crystal, symmetry, system, measured, method, remark, result
YCrGa5, P4/mmm, spins alternating (001) planes, -, PBEsol, -, a-axis length 4.240 Å; cell parameter along the c axis 6.863 Å; mass density 6.588 g/cm³; avg. NN distance r_NN 2.643 Å
β-HgS, -, +2.4% axial strain in the [110] direction, unstrained HgS (F-43m): volume = 25.05 Å³/atom (diffraction), AM05, -, cell volume per atom 26.4 Å³ per atom
Zr2SnSSe5, P3m1, -, -, HSE06+D3(BJ), -, calculated minimum vertical band gap 1.724 eV
Sr2FeIr4Ge3, P-4m2, -, -, PBEsol, -, electronic density of states near the Fermi level (within about 0.2 eV) 0.579 states/eV per atom; spin polarization near E_F -33.72 %; largest single-site spin moment (m_max) 2.734 Bohr magnetons
Hf3Zr2RuN6, P3m1, -, -, LDA, doubtful: it includes the strain energy of another functional's geometry, ΔH_f -1.61 eV per atom
LaAu4In3, P4/mmm, -, -, r2SCAN, -, calculated E_g 0.00 eV
cubic Li2PtH6, Fm-3m, -1% axial strain in the [110] direction, -, HSE06, -, calculated E_g 3.78 eV
monoclinic C4H9PO4S, Pc, +2% axial strain in the [001] direction, -, HSE06+D3(BJ), doubtful, electron effective mass m* 3.17 mₑ
trigonal NaBaVF6, P312, +1% equibiaxial strain in (0001), -, HSE06, -, cell volume per atom 16.7 Å³ per atom
orthorhombic MgTiO3, Cmcm, -, -, WC, -, harmonic mean of the directional hole effective masses 0.751 mₑ
tetragonal Ba2FeTaO6, P4/mmm, P4/mmm atomic arrangement with 67% mixed pairs, -, HSE06, not the ground state, net spin moment 0.50 μ_B/atom
tetragonal Pt5NiAs, P4/mmm, -, -, PBEsol, -, ΔH_f -0.09 eV per atom
orthorhombic MnFe4Co3, Pmm2, -, -, HSE06, doubtful: it relaxed to a cell whose proportions differ from the given one's by over 8%, cell volume per atom 12.3 Å³ per atom
Au4Ag4Cd, I4/mmm, -, -, MACE-MPA-0 (machine-learned potential), -, incompressibility 96 GPa
orthorhombic PtPdCu3, Imm2, -, -, MACE-MPA-0 (machine-learned potential), -, Hill shear modulus 53.38 GPa; Young's modulus E in the Hill approximation 144.2 GPa; Poisson's ratio (Voigt–Reuss–Hill average) 0.350; longitudinal acoustic velocity (polycrystalline average) 4.382 km s⁻¹; isotropic aggregate V_S 2.103 km s⁻¹; θ_D^el 295.4 K
gupeiite (Fe3Si), -, alternating spin-up and spin-down (110) planes, "Fe3Si (Cu2MnAl type, Fm-3m): ordered moment = 2.15 μB (for Fe, Fe II site)", PBEsol, -, electronic density of states near the Fermi level (within about 0.4 eV) 1.165 states/eV per atom; largest single-site spin moment (m_max) 2.566 Bohr magnetons; energy difference E − E(FM start) 100.3 meV per Fe atom